DFT (LDA) gives Ti2ZrS5Se (P3m1) a theoretical VBM–CBM gap of 0.00 eV. EV93 gives O8SiSn3 (Cmmm, No. 65) a theoretical VBM–CBM gap of 1.78 eV. r2SCANh predicts that YVO4 (yttrium vanadate) (P2/c, No. 13) (in the InVO4 lattice) has a theoretical VBM–CBM gap of 3.33 eV. Experiment gives YVO4 (I41/amd) an optical gap of 3.78 eV (at an unstated temperature, by optical absorption, on a single crystal). DFT-HSE06 gives PdTeY2 (R-3m, No. 166) a theoretical VBM–CBM gap of 0.00 eV. DFT-HSE06 gives VRuAs (F-43m) a theoretical VBM–CBM gap of 1.16 eV. DFT-PBEsol predicts that TiIrGa5 (P4/mmm) has a theoretical VBM–CBM gap of 0.00 eV. DFT-HSE06 gives Cs2PuCl6 (P-3m1) a theoretical VBM–CBM gap of 3.04 eV. r2SCAN+SOC gives Ag3VS3Se (R3m) a theoretical VBM–CBM gap of 0.81 eV.